Computed values

With GFN1-xTB (tight binding), we obtain for a nanosheet of MoWS₄ (biaxial in-plane strain ε = -1%) (remark: without LO-TO splitting) a top optical phonon of 439 cm-1.

With DFT (PBE), we obtain for aluminium trichloride (AlCl₃) (Pm-3m) (remark: without LO-TO splitting) a top optical phonon of 263 cm-1.

With DFT (PBE), we obtain for SnGeSi₆ (R3m) ((0001) biaxial strain, ε = +1.2%) (remark: without LO-TO splitting) a top optical phonon of 457 cm-1.

With PET-OMAD-S (machine-learned potential), we obtain for InB₂N₃ (Cm) (remark: without LO-TO splitting) a top optical phonon of 1221 cm-1.

Calculations on NbTa₂Rb₃O₉ (P-3m1) with SevenNet-l3i5 (machine-learned potential) (remark: without LO-TO splitting) yield a top optical phonon of 797 cm-1.

Calculations on CdSiMoO6 (P312) (+2.4% uniaxial strain along [1-100]) with DFT (PBEsol) (remark: without LO-TO splitting) yield a top optical phonon of 776 cm-1.

With Stillinger-Weber (force field), we obtain for Zn₃HgTe₄ (P3m1) (remark: without LO-TO splitting) a top optical phonon of 274 cm-1.

With MACE-MPA-0 (machine-learned potential), we obtain for HfGeSi₂O₈ (P3) (remark: without LO-TO splitting) a top optical phonon of 1098 cm-1.

Experiment gives unstrained BaTiO3 (P4mm) a highest zone-centre phonon of 515 cm⁻¹ (single crystal, Raman). Calculations on tetragonal BaTiO3 (P4mm) (-1% uniaxial strain along [100]) with DFT (PBEsol) (remark: without LO-TO splitting) yield a top optical phonon of 526 cm-1.

With PET-OMat-S (machine-learned potential), we obtain for Hg₂Zn₄SeSTe₄ (C2) (remark: without LO-TO splitting) a top optical phonon of 239 cm-1.

Calculations on B2 MgLa (+1% (110) biaxial strain, out-of-plane dimension fixed) with DFT (PBE) (remark: without LO-TO splitting) yield a top optical phonon of 192 cm-1.

With PET-OMat-S (machine-learned potential), we obtain for NiPd₂RuSi₄ (Pm) (remark: without LO-TO splitting) a top optical phonon of 427 cm-1.